Calculated properties

Within SevenNet-l3i5 (machine-learned potential), Zr2Mg4SiGeN8 in P1 is found to have a bulk modulus B of 139 GPa.
HgSrPI in Pmm2 was studied in GGA-PBE, where its bulk modulus B equals 21 GPa.
HgBe3S3Se in P3m1 was studied in PET-OMat-S (machine-learned potential), where its bulk modulus B equals 72 GPa.
Ta3HfC4 in Pm-3m (on the lattice of Ta3NbC4) was studied in AM05, where its bulk modulus B equals 360 GPa.
AgZr in P4/mmm was studied in GGA-PBEsol, where its bulk modulus B equals 115 GPa.
BAs in P63/mmc was studied in rev-vdW-DF2, where its bulk modulus B equals 62 GPa. Experimentally, BAs (cubic, F-43m) has a bulk modulus of 148 GPa.
strontium hexaboride in Pm-3m was studied in MACE-MPA-0 (machine-learned potential), where its bulk modulus B equals 160 GPa.
ordered TlBr0.5Cl0.5 in P4/mmm was studied in GGA-PBEsol, where its bulk modulus B equals 28 GPa.
NaCuSc2Te4 in P4/mmm was studied in GGA-PBE, where its bulk modulus B equals 52 GPa.
Within PBE+D3(BJ), wurtzite mercuric selenide in P6_3mc is found to have a bulk modulus B of 48 GPa. When HgSe (F-43m) is measured, the bulk modulus is 48.3 GPa.
wurtzite cadmium telluride was studied in GGA-PBE, where its bulk modulus B equals 37 GPa. In the lab, CdTe (zincblende, F-43m) shows a bulk modulus of 42 GPa (powder, high-pressure XRD).
Zr2N2O in I4/mmm was studied in GGA-PBE, where its bulk modulus B equals 148 GPa.
Within r²SCAN, beta-Cu2HgI4 in I-42m is found to have a bulk modulus B of 20 GPa.
Co3Fe2Mn in Cmmm was studied in PET-OMat-S (machine-learned potential), where its bulk modulus B equals 169 GPa.
Within r²SCAN, zinc aluminate in Fd-3m (on the lattice of ZnGa2O4) is found to have a bulk modulus B of 142 GPa. Measurements on ZnAl2O4 (normal spinel, Fd-3m) find a bulk modulus of 201.7 GPa (high-pressure powder X-ray diffraction).
AlBP2 in R3m was studied in DFT-LDA, where its bulk modulus B equals 112 GPa.